Simulation summary

We ran BEEF-vdW on HoIr₃Cu₂ (space group P6/mmm, No. 191) (on the lattice of HoCo3Cu2) and found that its net moment is 0.65 μB per atom.
When PuRh₃ (space group Pm-3m, No. 221) (+2% biaxial strain in the (110) plane) is calculated with MS-B86bl, the volume is 15.6 Å³ per atom. In experiments on unstrained PuRh3 (Pm-3m), the volume is 16.11 Å³/atom (diffraction).
When C₂₀H₂₀AsF₆O₄S₁₂ (space group P-1, No. 2) (at 1 GPa) is calculated with HSE06+D3(BJ), the density of states within about 0.4 eV of the Fermi level is 0.059 states/eV per atom.
When Pt₈Cu₃AgGa₄ (space group Immm, No. 71) (at 2.5 GPa) is calculated with MS-B86bl, the density of states within about 0.4 eV of the Fermi level is 0.263 states/eV per atom.
We ran HSE06+D3 on TaNbI6Br2 (space group C2) (+0.75% uniaxial strain along [010]) and found that its mean electron mass is 1.75 electron masses.
We ran r2SCAN on FrCrSe2 (space group R-3m) and found that its net moment is 0.75 μB per atom.
We ran PET-OMat-S (machine-learned potential) on SrVSbO₆ (space group P-1, No. 2) (P-1 order with 67% unlike pairs) and found that its volume is 14.5 Å³ per atom.
We ran PBEsol on Ba₂Au₂Zn (space group C2/m, No. 12) (+1.6% biaxial strain in the (001) plane) and found that its volume is 29.1 Å³ per atom.
When Zr₄Pt₂NiPd (space group Pm, No. 6) (-0.8% biaxial strain in the (001) plane) is calculated with r2SCAN, the lattice constant a is 5.350 Å, the lattice constant b is 4.270 Å, the lattice constant c is 6.458 Å, the density is 10.36 g/cm³, the mean distance to the nearest neighbour is 2.727 Å and the shortest distance from Pt to its first shell of neighbours is 2.732 Å.
We ran HSE06 on GaBPAs (space group R3m, No. 160) and found that its lowest optical phonon at the zone centre (negative if imaginary) is 107.3 cm⁻¹.
We ran r2SCAN on cubic perovskite potassium manganese chloride (-1% biaxial strain in the (111) plane) and found that its largest spin moment on one atom is 4.472 μB, its energy relative to the unstrained cell is 1.008 meV/atom and its mean in-plane stress, positive in tension is -0.657 GPa. Experimentally, unstrained KMnCl3 (β, Pnma) has an ordered moment of 3.78 μB (for Mn, spiral magnetic structure).
We ran PBEsol on SrIn₂CdCl₆ (space group R3, No. 146) (remark: without LO-TO splitting) and found that its top optical phonon is 257 cm⁻¹.
When ordered Hf₀.₂Zr₀.₈N (space group I4/mmm, No. 139) (+2.4% biaxial strain in the (001) plane) is calculated with LDA, the density of states within about 0.2 eV of the Fermi level is 0.327 states/eV per atom, the energy relative to the unstrained cell is 25.72 meV/atom and the mean in-plane stress, positive in tension is 13.87 GPa.
When trigonal Se (space group P3121) (+1.5% shear strain between [11-20] and [0001]) is calculated with PBEsol (remark: doubtful), the hole mass (harmonic mean over directions) is 0.488 m_e. In experiments on unstrained Se (trigonal, P3121), the hole mass is 1.4 m_e (density-of-states).
We ran PET-OMat-S (machine-learned potential) on CoPtAl₂ (space group P2₁, No. 4) (+1.5% uniaxial strain along [100]) and found that its volume is 13.6 Å³ per atom.
We ran MACE-MPA-0 (machine-learned potential) on Cd₇O₃Te₄ (space group R3m, No. 160) (remark: without LO-TO splitting) and found that its top optical phonon is 430 cm⁻¹.